DFT results

[PET-OMat-S (machine-learned potential)] WTi2IrO8 (space group Cmm2, orthorhombic), at 5 GPa: mean atomic volume = 10.9 Å³/atom
[PET-MAD-S 1.6 (machine-learned potential)] CsKH2Cl4 (space group I422): mean atomic volume = 27.3 Å³/atom
[PET-OMat-S (machine-learned potential)] MgCdSn2O4 (space group Cmmm, orthorhombic): mean atomic volume = 14.5 Å³/atom
[HSE] K2TeAt6 (space group I4/m, tetragonal): mean atomic volume = 46.7 Å³/atom
[GGA-PBEsol] Li2MgHgN2 (space group R3m, rhombohedral): mean atomic volume = 11.6 Å³/atom
[GGA-PBEsol] U2Ir2Ga (space group P4/mbm, tetragonal): mean atomic volume = 19.1 Å³/atom
[GGA-PBEsol] PtCo4Pd (space group P3m1): mean atomic volume = 12.1 Å³/atom
[vdW-DF3-opt2] Cu2Te (space group C2/m): mean atomic volume = 18.5 Å³/atom
[GGA-PBEsol] Cu6GeWSe8 (space group F-43m): mean atomic volume = 21.2 Å³/atom
[PET-MAD-S 1.6 (machine-learned potential)] GaAl3N2P2 (space group P3m1): mean atomic volume = 15.2 Å³/atom
[GGA-PBEsol] Hf3Pd4Si4 (space group Immm): mean atomic volume = 15.6 Å³/atom
[GGA-PBEsol] FeCo2Ga3 (space group P4/mmm): mean atomic volume = 11.5 Å³/atom
[GGA-PBEsol] CrAs2S4 (space group P-1, triclinic): mean atomic volume = 18.9 Å³/atom
[r²SCAN] ordered GaAs0.4Sb0.6 (space group I-4m2, tetragonal), +0.8% uniaxial strain along [110]: mean atomic volume = 26.4 Å³/atom
[r2SCAN+D3(BJ)] PbF4 (space group I-43m, cubic), at 2 GPa (remark: doubtful): mean atomic volume = 13.1 Å³/atom [experiment: PbF4 (I4/mmm) at ambient pressure: volume = 14.48 Å³/atom (diffraction)]
[PET-OMAD-S (machine-learned potential)] ordered HgS0.6Se0.4 (space group Cm, monoclinic), +1.6% uniaxial strain along [010]: mean atomic volume = 26.8 Å³/atom
[r2SCAN+rVV10] CI2Se4 (space group Pna21), at 6 GPa: mean atomic volume = 24.0 Å³/atom
[HISS] Pt2Pd3Si4 (space group P3m1, trigonal): mean atomic volume = 15.7 Å³/atom
[GGA-PBEsol] Ca2SbTaO6 (space group R-3, rhombohedral), at 6 GPa: mean atomic volume = 12.9 Å³/atom
[optPBE-vdW] Na2OsCl6 (space group R-3, rhombohedral), -1% biaxial strain in the (0001) plane: mean atomic volume = 23.9 Å³/atom
[r²SCAN] Hg2Sn2AsSb3 (space group Cm, monoclinic): mean atomic volume = 33.6 Å³/atom
[PET-OMat-S (machine-learned potential)] Ir2Co5 (space group R-3m): mean atomic volume = 12.3 Å³/atom
[GGA-PBEsol] In2Ga4P3Sb3 (space group P3m1, trigonal): mean atomic volume = 26.0 Å³/atom
[PET-OMat-S (machine-learned potential)] U2OsC2 (space group I4/mmm, tetragonal), +1.2% biaxial strain in the (001) plane: mean atomic volume = 15.1 Å³/atom